Benchmark for MoB (I41/amd)

Young's modulus
- experiment: 345 GPa (α, 298 K)
- calculated, DFT-r2SCAN: 533 GPa
- calculated, PET-OMAD-S (machine-learned potential): 435.9 GPa
- calculated, DFT-PBE: 501 GPa
- calculated, DFT-PBEsol: 534.9 GPa
- calculated, PET-OMat-S (machine-learned potential): 419.5 GPa

Volume
- experiment: 10.23 Å³/atom (diffraction)
- calculated, vdW-DF3-opt1: 10.24 Å³/atom
- calculated, optPBE-vdW: 10.51 Å³/atom
- calculated, r²SCAN+SOC: 10.29 Å³/atom
- calculated, SevenNet-l3i5 (machine-learned potential): 10.47 Å³/atom
- calculated, DFT-PBE: 10.36 Å³/atom
- calculated, DFT-PBEsol: 10.16 Å³/atom
- calculated, OFR2: 10.25 Å³/atom
- calculated, rev-vdW-DF2: 10.32 Å³/atom
- calculated, DFT-r2SCAN: 10.29 Å³/atom
- calculated, DFT (LDA): 9.993 Å³/atom
- calculated, HSE12: 10.09 Å³/atom
- calculated, SCAN+rVV10: 10.23 Å³/atom
- calculated, HISS: 10.03 Å³/atom
- calculated, DFT-HSE06: 10.14 Å³/atom

Formation energy
- experiment: -103.9 kJ/mol, or -0.5384 eV/atom (formation enthalpy, powder, 298 K)
- experiment: -104 kJ/mol, or -0.538 eV per atom (formation enthalpy, at 298 K)
- calculated, DFT (LDA): -0.566 eV/atom
- calculated, optPBE-vdW: -0.459 eV/atom
- calculated, SevenNet-l3i5 (machine-learned potential): -0.53 eV/atom
- calculated, DFT-PBEsol: -0.569 eV/atom
- calculated, DFT-r2SCAN: -0.525 eV/atom
- calculated, PET-OMAD-S (machine-learned potential): -0.557 eV/atom
- calculated, SevenNet-0 (machine-learned potential): -0.597 eV/atom
- calculated, DFT-PBE: -0.514 eV/atom
- calculated, MACE-MPA-0 (machine-learned potential): -0.517 eV/atom
- calculated, r²SCAN+rVV10: -0.539 eV/atom
- calculated, the RPA on formation and cohesion (on PBEsol's orbitals): -0.52 eV/atom
- calculated, PET-MAD-S 1.6 (machine-learned potential): -0.529 eV/atom
- calculated, revTPSS: -0.589 eV/atom
- calculated, rev-vdW-DF2: -0.51 eV/atom

Lattice constant a
- experiment: 3.11 Å (tetragonal)
- experiment: 3.105 Å (diffraction)
- experiment: 3.1 Å (tetragonal)
- calculated, DFT-PBE: 3.123 Å
- calculated, DFT-PBEsol: 3.104 Å
- calculated, DFT-r2SCAN: 3.115 Å
- calculated, DFT (LDA): 3.089 Å

Density
- experiment: 8.8 g/cm³ (α)
- experiment: 8.65 g/cm³ (α)
- experiment: 8.77 g/cm³ (α, tetragonal, theoretical density)
- calculated, DFT-r2SCAN: 8.61 g/cm³
- calculated, DFT (LDA): 8.83 g/cm³
- calculated, DFT-PBEsol: 8.711 g/cm³
- calculated, DFT-PBE: 8.53 g/cm³